{"compound": "Ga2TeSe", "space_group": "#164", "system": "+0.75% uniaxial strain parallel to [1-100]", "method": "PBE0", "computed VBM–CBM gap [eV]": 1.75, "lab value": "GaTe0.5Se0.5 (alloy, monoclinic, C2/m): band gap = 1.8 eV (nanostructure, photoluminescence)"}
{"compound": "cubic perovskite SrCoO3", "system": "biaxially strained by -2.4% in the (001) plane", "method": "DFT (PBEsol)", "net magnetization [μB/atom]": 0.51, "lab value": "unstrained SrCoO3 (cubic perovskite, Pm-3m): saturation moment per atom = 0.5 μB"}
{"compound": "CoMn2SnO6", "space_group": "#146", "method": "AM05", "net magnetization [μB/atom]": 0.90}
{"compound": "SnBiSbTe4", "system": "sheet, -3% biaxial strain in its plane", "method": "WC", "ionization potential (IP) [eV]": 4.61}
{"compound": "HfSn3O8", "space_group": "#10", "system": "biaxially strained by -1.2% in the (001) plane", "method": "DFT (PBEsol)", "maximum first-shell bond length around hafnium [Å]": 2.079, "out-of-plane strain normal to (001) [%]": 1.588}
{"compound": "SnSe", "system": "sheet, -1% biaxial strain in its plane", "method": "DFT (PBE)", "remark": "doubtful: the k-points may have missed a band edge, or a crossing of bands", "computed VBM–CBM gap [eV]": 0.71}
{"compound": "Ba2InNbO6", "space_group": "P4/mmm", "system": "+1% biaxial strain in the (001) plane", "method": "DFT (r2SCAN)", "computed smallest direct gap [eV]": 1.668}
{"compound": "wurtzite MgO", "space_group": "#186", "system": "biaxially strained by -3% in the (11-20) plane", "method": "DFT (PBEsol)", "length of lattice vector a [Å]": 3.258, "cell parameter along the c axis [Å]": 4.865, "ρ [g/cc]": 2.901, "mean nearest-neighbour distance [Å]": 1.960, "shortest Mg nearest-neighbour distance [Å]": 1.960, "maximum first-shell bond length around magnesium [Å]": 1.993, "lab value": "unstrained MgO (periclase, Fm-3m): density = 3.6 g/cm³ (298 K)"}
{"compound": "InGa2PAs2", "space_group": "#44", "system": "-3% biaxial strain parallel to (001), zero out-of-plane strain", "method": "rSCAN", "conduction-band effective mass [m0]": 0.09}
{"compound": "GeSi2O6", "space_group": "#21", "system": "biaxially strained by -1.6% in the (001) plane", "method": "DFT (PBEsol)", "computed smallest direct gap [eV]": 4.674}
{"compound": "NiCu2Hg", "space_group": "P4/mmm", "method": "DFT (LDA)", "ρ [g/cc]": 12.68, "mean nearest-neighbour distance [Å]": 2.597, "length of lattice vector a [Å]": 3.673, "cell parameter along the c axis [Å]": 3.751, "average of the 12 shortest interatomic distances from the Hg site [Å]": 2.616}
{"compound": "Ru2IrNiSi8", "space_group": "#160", "method": "r²SCAN+SOC", "DOS within ~0.4 eV of E_F [states/eV per atom]": 0.366}
{"compound": "Au3Ag3Sn2", "space_group": "#38", "system": "biaxially strained by -1.2% in the (001) plane", "method": "DFT (PBE)", "remark": "doubtful", "DOS within ~0.2 eV of E_F [states/eV per atom]": 0.306, "E_strained − E_unstrained [meV per atom]": 1.902}
{"compound": "VWSe4", "space_group": "#187", "system": "using the TaWSe4 cell parameters", "method": "DFT (LDA)", "DOS within ~0.2 eV of E_F [states/eV per atom]": 0.395, "spin polarization around the Fermi energy [%]": -25.72, "largest local magnetic moment (spin contribution) [Bohr magnetons]": 0.699}
{"compound": "Al5InAsSb5", "space_group": "#8", "system": "using the InGa5AsSb5 cell parameters", "method": "DFT (PBE)", "reciprocal of the direction-averaged inverse hole effective mass [m0]": 0.129}
{"compound": "Te-I", "system": "+1.2% uniaxial strain parallel to [1-100]", "method": "DFT (PBE)", "cell volume per atom [Å3/atom]": 35.2, "lab value": "unstrained Te (P3121): volume = 33.94 Å³/atom (diffraction)"}
{"compound": "B2NP", "space_group": "#156", "method": "HSEsol", "computed smallest direct gap [eV]": 1.794}
{"compound": "RuZrTiN3", "space_group": "#156", "system": "using the HfZrTiN3 cell parameters", "method": "DFT (PBEsol)", "DOS within ~0.2 eV of E_F [states/eV per atom]": 0.487}
{"compound": "CuInSSe", "space_group": "#25", "system": "-1.5% uniaxial strain parallel to [100]", "method": "MACE-MPA-0 (machine-learned potential)", "lowest zone-center optical phonon frequency (negative if imaginary) [cm⁻¹]": 55.08}
{"compound": "MgZnO2", "space_group": "#123", "system": "-1% uniaxial strain parallel to [100]", "method": "GW (G₀W₀@PBE)", "computed smallest direct gap [eV]": 4.992, "lab value": "MgZnO2 (alloy, P63mc): band gap = 4.5 eV (film)"}
{"compound": "La2AgCuSi2", "space_group": "P-6m2", "system": "+0.8% uniaxial strain along [0001]", "method": "DFT (LDA)", "DOS within ~0.2 eV of E_F [states/eV per atom]": 0.662}
{"compound": "CoAl5", "space_group": "#10", "system": "+2% biaxial strain parallel to (001), zero out-of-plane strain", "method": "DFT (PBE)", "mean nearest-neighbour distance [Å]": 2.627, "shortest Co nearest-neighbour distance [Å]": 2.568, "maximum first-shell bond length around cobalt [Å]": 2.895}
{"compound": "cubic BaTiO3", "space_group": "#221", "method": "PET-MAD-S 1.6+D3(BJ) (machine-learned potential)", "cell volume per atom [Å3/atom]": 12.6, "lab value": "volume = 12.89 Å³/atom (diffraction)"}
{"compound": "ZrSi2O6", "space_group": "#21", "system": "biaxially strained by -3% in the (100) plane", "method": "HSE06@PBE", "computed VBM–CBM gap [eV]": 6.79}